DFT results

KAg₃ZrSe₄ (potassium silver zirconium selenide) in P4̄3m; r2SCAN (remark: without LO-TO splitting); highest zone-center phonon frequency: 283 cm⁻¹
Ga₂TeSe in P6̄m2; rVV10; shear modulus (Hill average): 16.77 GPa; Young's modulus (Hill average): 42.23 GPa; elastic constant C11: 74.30 GPa; elastic constant C12: 22.06 GPa; elastic constant C13: 13.09 GPa; elastic constant C33: 36.48 GPa
CaLaIrIn intermetallic in Amm2; PET-MAD-S 1.6 (machine-learned potential); formation energy: -0.61 eV per atom
InAl₅N₆ (indium aluminum nitride) in P31m; r2SCAN (remark: without LO-TO splitting); highest zone-center phonon frequency: 775 cm⁻¹
CaIn₂B₂O₇ in R32, P = 2 GPa; r2SCAN; theoretical smallest direct gap: 3.210 eV
SnSi₇C₈ in P4̄m2; PBEsol; mean electron effective mass: 0.35 electron masses
Ba₂ScTaO₆ (barium scandium tantalum oxide) in I4/mmm, cell parameters taken from Ba₂YTaO₆; DD-r2SCANH; theoretical smallest direct gap: 5.327 eV [observed: unstrained Ba2ScTaO6 (Fm-3m): band gap = 4.66 eV (powder, diffuse reflectance)]
Cs₂BiOF₅ in I4mm; HSE06; theoretical band gap: 3.89 eV
RbErTe₂ (rubidium erbium telluride) in R3̄m; PBEsol; formation energy: -1.32 eV per atom
Zn7Se6Te in R3m; HSE06; volume: 24.0 Å³ per atom
BaMg4La in F-43m; PET-OMat-S (machine-learned potential) (remark: without LO-TO splitting); highest zone-center phonon frequency: 230 cm⁻¹
TiW5Si4 in P4/mmm; r2SCAN; density of states within about 0.2 eV of the Fermi level: 0.728 states/eV per atom